Calculated properties

Task: estimate the r²SCAN result for manganese aluminum in R3̄m, rhombohedral.
Answer: formation energy -0.23 eV per atom
Measurements on MnAl (phase not stated) find a formation enthalpy of -43.4 kJ/mol.

Task: estimate the r²SCAN result for YScCr₂B₈ in Pmc2₁, orthorhombic.
Answer: electrons per atom (filled shells, B 2p) 2.5 and band centre from the Fermi level (filled shells, B 2p) -4.56 eV

Q: What does r²SCAN give for Sc₂SbSe in Pmmn, orthorhombic?
A: The states at the Fermi level per eV per atom of its element (Sc 3d) is 0.76, the states at the Fermi level per eV per atom of its element (Sb 5s) is 0.001, the states at the Fermi level per eV per atom of its element (Sb 5p) is 0.074 and the states at the Fermi level per eV per atom of its element (Se 4p) is 0.041.

Q: What does r²SCAN shifted to the HSE06 gap give for RbSbO₂ in C2/c, monoclinic?
A: The refractive index at long wavelengths is 1.87, the electronic permittivity is 3.51, the refractive index at 589 nm is 1.93, the birefringence at long wavelengths is 0.159, the birefringence at 589 nm is 0.179 and the Abbe number is 20.

Q: What does HSE give for C₁₃H₁₆ClNOS in P1̄, triclinic?
A: The theoretical band gap is 4.45 eV.

Q: What does r²SCAN give for LaNiZn₃ in Cmcm, orthorhombic?
A: The elastic constant (C11) is 91.5 GPa, the elastic constant (C12) is 85.2 GPa, the elastic constant (C13) is 70.4 GPa, the elastic constant (C22) is 108 GPa, the elastic constant (C23) is 67.1 GPa and the elastic constant (C33) is 91.6 GPa.

Task: estimate the r²SCAN result for K₂Ti₈O₁₇ in C2/m, monoclinic.
Answer: hole mass (along b) 3.9 m_e and hole mass (along c) 6.1 m_e

Q: What does r²SCAN give for Nb₃CoC in Cmcm, orthorhombic?
A: The magnetic moment is 0.00 μB per atom.

Q: What does r²SCAN give for La₄Pd₃Sn in Pmm2, orthorhombic?
A: The unscreened plasma energy of free electrons is 2.84 eV, the least unscreened plasma energy over polarisations is 1.59 eV, the lowest plasmon is 11.17 eV, the plasmonic quality −ε1/ε2 at 633 nm is 0.09, the sunlight absorbed by an opaque piece is 46 % and the daylight through a 10 nm film is 31 %.

Q: What does r²SCAN + spin-orbit coupling give for Na₅AgO₄ in C2/m, monoclinic?
A: The valence spin splitting is 0.00 meV, the valence spin splitting coefficient α is 0.00 eV Å, the conduction spin splitting is 0.00 meV and the conduction spin splitting coefficient α is 0.00 eV Å.

Task: estimate the r²SCAN result for Rb₃Pb₄F₁₂ in Im3̄, cubic.
Answer: nearest neighbours (Pb–F) 2.38 Å and nearest neighbours (Rb–F) 2.90 Å

Q: What does r²SCAN give for Li₄Yb(BO₃)₂ in Pnnm, orthorhombic?
A: The interband onset is 1.16 eV, the sunlight absorbed by an opaque piece is 91 %, the daylight through a 10 nm film is 88 %, the width of hyperbolic range is 0.00 eV and the mean interband ε2 from 800 to 2500 nm is 0.62.

Task: estimate the r²SCAN+rVV10 result for RbInP₂S₇ in C2, monoclinic.
Answer: electron density of states mass 2.9 m_e, effective density of conduction states at 300 K 1.2e+20 per cm³, distance to the next conduction band 0.44 eV, hole mass 1.7 m_e, hole density of states mass 2.8 m_e and effective density of valence states at 300 K 1.2e+20 per cm³

Task: estimate the r²SCAN+rVV10 result for Ba₃PdSb₂ in Pnma, orthorhombic.
Answer: formation energy -1.17 eV per atom

Task: estimate the r²SCAN result for Rh₆Ga₅ in Immm, orthorhombic.
Answer: states at the Fermi level 0.29 per eV per atom

Task: estimate the r²SCAN+U result for Sr2La2Cr3MoO12 in C2/m.
Answer: magnetisation 0.098 T

Task: estimate the r²SCAN result for Cu5Ga4 in P-1.
Answer: states at the Fermi level per eV per atom of its element (Cu 3d) 0.10, states at the Fermi level per eV per atom of its element (Ga 4s) 0.11 and states at the Fermi level per eV per atom of its element (Ga 4p) 0.28

Task: estimate the r²SCAN+U result for Ag₂CoF₆ in P2₁/c, monoclinic.
Answer: elastic constant (C11) 43.9 GPa, elastic constant (C12) 16.7 GPa, elastic constant (C13) 36.5 GPa, elastic constant (C22) 43.4 GPa, elastic constant (C23) 36.2 GPa and elastic constant (C33) 78.7 GPa

Task: estimate the r²SCAN result for YCuZn₂ in Cmcm, orthorhombic.
Answer: elastic constant (C11) 137 GPa, elastic constant (C12) 68.1 GPa, elastic constant (C13) 82.1 GPa, elastic constant (C22) 127 GPa, elastic constant (C23) 56.2 GPa and elastic constant (C33) 124 GPa

Task: estimate the r²SCAN result for CaRhPtGa₂ in P4/nmm, tetragonal.
Answer: shear modulus 28.8 GPa, Young's modulus 79.9 GPa, Poisson ratio 0.38, density 8.60 g/cm³, hydrostatic bulk modulus 115 GPa and universal anisotropy index 0.18

Task: estimate the r²SCAN+rVV10 result for lead(II) sulfide in Cmcm, orthorhombic.
Answer: formation energy -0.65 eV per atom
In experiments on PbS (Fm-3m), the formation enthalpy is -100 kJ/mol (298 K).

Q: What does r²SCAN+rVV10 give for chromium(III) telluride in R3̄, rhombohedral?
A: The magnetisation is 0.56 T and the spin polarisation at Fermi level is 77 %.
Experimentally, Cr2Te3 (P-31c) has a net moment of 0.8 μB/atom (from magnetisation measurements).

Task: estimate the HSE result for C₄H₁₂Cl₄Se₂Te in P2₁/c, monoclinic.
Answer: theoretical band gap 2.31 eV

Q: What does r²SCAN give for CrAu8In2 in Immm?
A: The sizes of spin moments (with spin-orbit coupling, Cr) is 3.67 μB.

Task: estimate the r²SCAN+U result for KMgUBr₆ in P3̄1c, trigonal.
Answer: volume 36.1 Å³ per atom

Q: What does r²SCAN+U shifted to the HSE06 gap give for Sr2LaMoO6 in C2/m?
A: The refractive index at 589 nm (at 21° from a) is 2.19, the refractive index at 589 nm (nearly perpendicular to the ac plane) is 2.21 and the refractive index at 589 nm (at 55° from c) is 2.30.

Task: estimate the r²SCAN+rVV10 result for Cs2Rb3CuSb2 in R-3m.
Answer: nearest neighbours (Cu–Sb) 2.49 Å, nearest neighbours (Rb–Sb) 3.66 Å, nearest neighbours (Cs–Cu) 3.67 Å and nearest neighbours (Rb–Rb) 3.87 Å

Q: What does r²SCAN+rVV10 give for K₂Ce₂PuS₆ in C2/m, monoclinic?
A: The theoretical band gap is 0.00 eV.

Task: estimate the r²SCAN result for La3IrAg in P-1.
Answer: nearest neighbours (La–Ir) 2.80 Å and nearest neighbours (Ag–Ag) 2.95 Å

Task: estimate the r²SCAN result for Ca₇Pd₃ in P6₃mc, hexagonal.
Answer: mean Bader basin volume (Ca) 20.2 Å³ and mean Bader basin volume (Pd) 50.7 Å³

Task: estimate the r²SCAN+rVV10 result for Fr4ZnBi2 in C2221.
Answer: field gradient Vzz (Zn) -13.5 ×10²¹ V/m², field gradient's asymmetry (Zn) 0.00, quadrupole coupling size (Zn) 39.8 MHz, highest NQR line (Zn) 12.0 MHz, field gradient Vzz (Bi) 26.5 ×10²¹ V/m² and field gradient's asymmetry (Bi) 0.45

Q: What does r²SCAN give for NbRu₃ in I4/mmm, tetragonal?
A: The reflectance (450 nm) is 65 %, the reflectance (550 nm) is 68 %, the reflectance (633 nm) is 69 % and the reflectance (650 nm) is 70 %.